| formula | symmetry | case | expt. | theory | remark | result |
|---|---|---|---|---|---|---|
| TaNbN | P3m1, No. 156 | - | - | PET-OMat-S (machine-learned potential) | - | elastic constant C44 72.86 GPa; νH 0.337; aggregate compressional wave velocity VP 5.490 km s⁻¹; vt (polycrystal) 2.724 km s⁻¹; ΘD (elastic) 380.1 K |
| InAl2N2Sb | I-4m2, No. 119 | - | - | PET-OMAD-S (machine-learned potential) | - | elastic constant C44 43.81 GPa; νH 0.366; aggregate compressional wave velocity VP 5.288 km s⁻¹; vt (polycrystal) 2.431 km s⁻¹; ΘD (elastic) 317.5 K |
| YTiSn | P4/nmm | - | - | DFT (r2SCAN) | - | elastic constant C44 43.36 GPa; free-carrier plasma energy averaged over all directions 2.394 eV; intraband plasma energy for polarisation parallel to the basal plane 2.618 eV; c-axis unscreened plasma energy 1.866 eV; orientation-averaged ρλ product 22.86 10⁻¹⁶ Ω m²; ρ0λ within the basal plane 19.13 10⁻¹⁶ Ω m² |
| InGa3Sb4 | P-4m2, No. 115 | - | - | DFT (PBEsol) | - | elastic constant C44 32.52 GPa; νH 0.275; HV (empirical estimate) 3.905 GPa; aggregate compressional wave velocity VP 3.858 km s⁻¹; vt (polycrystal) 2.149 km s⁻¹; ΘD (elastic) 229.1 K |
| TiCuAl | I4mm, No. 107 | - | - | PET-OMat-S (machine-learned potential) | - | elastic constant C44 99.92 GPa; νH 0.289; aggregate compressional wave velocity VP 6.212 km s⁻¹; vt (polycrystal) 3.386 km s⁻¹; ΘD (elastic) 460.5 K |
| ZrSiC2 | R3m, No. 160 | - | - | PET-OMat-S (machine-learned potential) | doubtful: the cell is unstable against strain in DFT | elastic constant C44 22.48 GPa; νH 0.342; aggregate compressional wave velocity VP 7.156 km s⁻¹; vt (polycrystal) 3.509 km s⁻¹; ΘD (elastic) 492.1 K |
| rocksalt TaC | Fm-3m, No. 225 | - | C44 190 GPa (B1, single crystal, neutron data), Poisson's ratio 0.24 (face centered cubic), Debye temperature 616 K (calorimetric, per gram-atom of alloy, low-temperature heat capacity) | DFT-LDA | - | elastic constant C44 185.8 GPa; νH 0.231; aggregate compressional wave velocity VP 6.748 km s⁻¹; vt (polycrystal) 3.991 km s⁻¹; ΘD (elastic) 595.0 K |
| RhPtNiAl3 | P4mm, No. 99 | - | - | PET-OMat-S (machine-learned potential) | - | elastic constant C44 97.28 GPa; νH 0.355; aggregate compressional wave velocity VP 5.271 km s⁻¹; vt (polycrystal) 2.501 km s⁻¹; ΘD (elastic) 352.3 K |
| Ga2PAs | P3m1, No. 156 | - | - | PET-OMAD-S (machine-learned potential) | - | elastic constant C44 32.90 GPa; νH 0.259; HV (empirical estimate) 6.086 GPa; aggregate compressional wave velocity VP 5.097 km s⁻¹; vt (polycrystal) 2.907 km s⁻¹; ΘD (elastic) 346.7 K |
| WIr2Cu | P4/mmm | - | - | PET-MAD-S 1.6 (machine-learned potential) | - | elastic constant C44 169.5 GPa; νH 0.293; aggregate compressional wave velocity VP 4.613 km s⁻¹; vt (polycrystal) 2.498 km s⁻¹; ΘD (elastic) 344.0 K |
| Li2MgPb | Fm-3m, No. 225 | - | - | DFT (PBEsol) | - | elastic constant C44 40.71 GPa; νH 0.243 |
| HgCdTe2 | P-4m2, No. 115 | - | - | PET-OMAD-S (machine-learned potential) | - | elastic constant C44 17.17 GPa; νH 0.370; aggregate compressional wave velocity VP 2.806 km s⁻¹; vt (polycrystal) 1.274 km s⁻¹; ΘD (elastic) 131.5 K |
| face-centered cubic Au | - | at 3 GPa | Au (Fm-3m) at ambient pressure: longitudinal speed of sound 3.24 km/s (approximate), transverse speed of sound 1200 m/s (293 K, hard drawn); Au (cubic, Fm-3m) at ambient pressure: C44 42 GPa (single crystal, 296.5 K); Au (fcc, Fm-3m) at ambient pressure: Poisson's ratio 0.42 (as drawn), Debye temperature 165 K | DFT (PBEsol) | - | elastic constant C44 40.28 GPa; νH 0.433; aggregate compressional wave velocity VP 3.414 km s⁻¹; vt (polycrystal) 1.171 km s⁻¹; ΘD (elastic) 155.0 K |
| CoAl3 | P4/mmm | - | - | PET-OMAD-S (machine-learned potential) | - | elastic constant C44 15.14 GPa; νH 0.335 |
| HgZn2SeTe2 | I-4m2, No. 119 | - | - | PET-OMat-S+D3(BJ) (machine-learned potential) | - | elastic constant C44 27.63 GPa; νH 0.323; aggregate compressional wave velocity VP 3.402 km s⁻¹; vt (polycrystal) 1.741 km s⁻¹; ΘD (elastic) 190.3 K |
| ZrTaCN | P3m1, No. 156 | - | - | PET-OMat-S (machine-learned potential) | - | elastic constant C44 97.57 GPa; νH 0.273; aggregate compressional wave velocity VP 6.448 km s⁻¹; vt (polycrystal) 3.603 km s⁻¹; ΘD (elastic) 526.3 K |
| CdS | P6_3mc, No. 186 | - | CdS (hexagonal, P63mc): Poisson's ratio 0.38 (polycrystal, 293 K); CdS (hexagonal, point group 6mm, P63mc): longitudinal speed of sound 4500 m/s, or 4.5 km/s (single crystal, extensional mode), transverse speed of sound 1800 m/s, or 1.8 km/s (single crystal, shear mode); CdS (wurtzite, P63mc): Debye temperature 219 K (0 K) | PET-OMAD-S (machine-learned potential) | - | elastic constant C44 14.21 GPa; νH 0.375; aggregate compressional wave velocity VP 4.117 km s⁻¹; vt (polycrystal) 1.839 km s⁻¹; ΘD (elastic) 212.0 K |
| HgZnSSe | P3m1, No. 156 | - | - | Stillinger-Weber (force field) | - | elastic constant C44 25.20 GPa; νH 0.335; aggregate compressional wave velocity VP 3.941 km s⁻¹; vt (polycrystal) 1.965 km s⁻¹; ΘD (elastic) 228.3 K |
| body-centered cubic Mo | - | at 7.5 GPa | Mo (Im-3m) at ambient pressure: Poisson's ratio 0.293 (fiber), longitudinal speed of sound 6250 m/s, or 6.25 km/s (298 K), transverse speed of sound 3.505 km/s (293 K), Debye temperature 450 K (calorimetric, low-temperature limit); Mo (bcc, Im-3m) at ambient pressure: C44 110 GPa (single crystal, 298 K) | DFT (PBE) | - | elastic constant C44 109.5 GPa; νH 0.310; aggregate compressional wave velocity VP 6.676 km s⁻¹; vt (polycrystal) 3.503 km s⁻¹; ΘD (elastic) 469.1 K |
| TaGaN2 | P3m1, No. 156 | - | - | MACE-MPA-0 (machine-learned potential) | - | elastic constant C44 40.80 GPa; νH 0.366; aggregate compressional wave velocity VP 5.084 km s⁻¹; vt (polycrystal) 2.337 km s⁻¹; ΘD (elastic) 337.6 K |
| NbSiC2 | P63mc | - | - | PET-OMat-S (machine-learned potential) | - | elastic constant C44 42.09 GPa; νH 0.315; aggregate compressional wave velocity VP 7.713 km s⁻¹; vt (polycrystal) 4.011 km s⁻¹; ΘD (elastic) 576.3 K |
| WSi3C4 | P3m1, No. 156 | - | - | PET-OMAD-S (machine-learned potential) | - | elastic constant C44 76.89 GPa; νH 0.284; aggregate compressional wave velocity VP 7.835 km s⁻¹; vt (polycrystal) 4.305 km s⁻¹; ΘD (elastic) 643.8 K |
| wurtzite HgTe | - | - | HgTe (F-43m): Poisson's ratio 0.344 (isotropic average of measured elastic constants), longitudinal speed of sound 2.76 km/s (298 K), Debye temperature 142.8 K (from elastic constants, limit T to 0 K) | PET-OMAD-S (machine-learned potential) | - | elastic constant C44 8.95 GPa; νH 0.378; aggregate compressional wave velocity VP 2.550 km s⁻¹; vt (polycrystal) 1.128 km s⁻¹; ΘD (elastic) 116.3 K |
| AuCuAl2 | P3m1, No. 156 | - | - | PET-MAD-S 1.6 (machine-learned potential) | - | elastic constant C44 46.57 GPa; νH 0.352; aggregate compressional wave velocity VP 4.186 km s⁻¹; vt (polycrystal) 2.002 km s⁻¹; ΘD (elastic) 270.5 K |
| HfZrAlN3 | I4mm, No. 107 | - | - | PET-OMAD-S (machine-learned potential) | - | elastic constant C44 144.8 GPa; νH 0.222; aggregate compressional wave velocity VP 7.254 km s⁻¹; vt (polycrystal) 4.338 km s⁻¹; ΘD (elastic) 647.9 K |
| MoTiN2 | R3m, No. 160 | - | - | DFT (PBEsol) | - | elastic constant C44 17.95 GPa; free-carrier plasma energy averaged over all directions 2.281 eV; intraband plasma energy for polarisation parallel to the basal plane 2.500 eV; orientation-averaged ρλ product 28.96 10⁻¹⁶ Ω m²; ρ0λ within the basal plane 25.03 10⁻¹⁶ Ω m² |
| alpha-W | - | - | C44 160 GPa (bcc), Poisson's ratio 0.283 (298 K), longitudinal speed of sound 5220 m/s (298 K, annealed), transverse speed of sound 2.909 km/s (cubic, 0 K), Debye temperature 400 K (compiled low-temperature limit) | DFT (PBEsol) | - | elastic constant C44 152.2 GPa; νH 0.292; aggregate compressional wave velocity VP 5.257 km s⁻¹; vt (polycrystal) 2.849 km s⁻¹; ΘD (elastic) 377.9 K |
| AuGaO2 | R-3m, No. 166 | - | - | PET-OMAD-S (machine-learned potential) | - | elastic constant C44 34.36 GPa; νH 0.336; aggregate compressional wave velocity VP 4.893 km s⁻¹; vt (polycrystal) 2.431 km s⁻¹; ΘD (elastic) 355.2 K |
| CaPd5 | P6/mmm | - | - | PET-OMAD-S (machine-learned potential) | - | elastic constant C44 58.68 GPa; νH 0.307; aggregate compressional wave velocity VP 4.872 km s⁻¹; vt (polycrystal) 2.572 km s⁻¹; ΘD (elastic) 329.8 K |
| HfNiSi | F-43m | - | - | DFT (PBE) | - | elastic constant C44 86.27 GPa; νH 0.262; aggregate compressional wave velocity VP 5.437 km s⁻¹; vt (polycrystal) 3.087 km s⁻¹; ΘD (elastic) 403.1 K |
| LaMg2Ge2 | P-3m1 | - | - | MACE-MPA-0 (machine-learned potential) | - | elastic constant C44 23.51 GPa; νH 0.259; aggregate compressional wave velocity VP 4.254 km s⁻¹; vt (polycrystal) 2.425 km s⁻¹; ΘD (elastic) 272.9 K |
| MgAgSn | F-43m, No. 216 | - | - | DFT-LDA | - | elastic constant C44 32.13 GPa; νH 0.334; aggregate compressional wave velocity VP 4.072 km s⁻¹; vt (polycrystal) 2.033 km s⁻¹; ΘD (elastic) 244.4 K |